Calculated properties

With GLLB-SC, we obtain for CdSiPAs in I212121 a computed Eg of 2.17 eV.
With HSE06, we obtain for a (100)-oriented K2CdSnS4 surface in C2 (t_film = 10.6 Å) a computed Eg of 2.91 eV. Experimentally, bulk K2CdSnS4 (monoclinic) has a band gap of 2.2 eV.
Calculations on a (100) slab of HfZrTa2Si2 (≈8 Å thick, Ta → Mo substitution at the outermost Ta sites) with vdW-DF-cx yield a computed Eg of 0.00 eV.
With HSE06, we obtain for ScInAl4N6 in Cm a computed Eg of 3.68 eV.
With HISS, we obtain for a (10-10)-oriented La6AlTe2 surface in P-62m (t_film = 22.4 Å) a computed Eg of 0.00 eV.
With PBEsol, we obtain for a (110)-oriented LaPtAuGa2 surface in P4/nmm (t_film = 6.6 Å) a computed Eg of 0.00 eV.
Calculations on YPS in P4/nmm with N12-SX yield a computed Eg of 0.00 eV.
Calculations on a (101)-oriented MgY8S4 surface in I4/m (t_film = 11.0 Å) with HSE06 yield a computed Eg of 0.00 eV.
With HSE06, we obtain for VMo4 in C2/m a computed Eg of 0.00 eV.
Calculations on an isolated sheet of ordered ZrSe0.5Te1.5 in P-3m1 (3L) with r2SCAN+SOC yield a computed Eg of 0.00 eV.
Calculations on a (10-10)-oriented Mg3Ru2PtSn3 surface in P-62m (t_film = 12.9 Å) with r2SCAN+SOC yield a computed Eg of 0.00 eV.
With HISS+SOC, we obtain for a (010) film of Zr3Pt3ZnAl2 (about 12 Å thick ({10-10} on the underlying hexagonal axes), with Ni for the outermost Pt) a computed Eg of 0.00 eV.
Calculations on a (100)-oriented Pt2AuAg8 surface in C2/m (t_film = 14.0 Å) with HSE06 yield a computed Eg of 0.00 eV.
With rVV10, we obtain for a sheet of Sb2Se3 in P21/c (2 layers) a computed Eg of 0.90 eV. As measured, bulk Sb2Se3 (phase not stated) has a band gap of 1.18 eV (direct).
With HSE03, we obtain for Sc4Pd2NiZn in R-3m a computed Eg of 0.00 eV.
Calculations on a (010)-oriented ScCoP surface in Pnma (t_film = 3.7 Å) with HISS yield a computed Eg of 0.79 eV.
Calculations on Ba2P in Fd-3m with WC yield a computed Eg of 0.00 eV.
Calculations on a (110)-oriented Rh3Pd surface in P4/mmm (t_film = 3.8 Å) with r2SCAN yield a computed Eg of 0.00 eV.
With vdW-DF2, we obtain for Ta5Ti in P-6m2 a computed Eg of 0.00 eV.
Calculations on a (100)-oriented CsCNSe surface in Pnma (t_film = 12.1 Å) with r2SCAN yield a computed Eg of 4.42 eV.
Calculations on tetragonal AgInS2 with r2SCAN yield a computed Eg of 0.81 eV. As measured, it has a band gap of 1.87 eV (300 K).
With r2SCAN, we obtain for Ba2Mg2Ga in C2/c a computed Eg of 0.00 eV.
With r2SCAN, we obtain for a (001)-oriented ZrFe4Si2 surface in P42/mnm (t_film = 7.3 Å) a computed Eg of 0.00 eV.
Calculations on the (100) surface of MgZn2WN4 in I-42m (7.0 Å film) with HISS yield a computed Eg of 1.48 eV.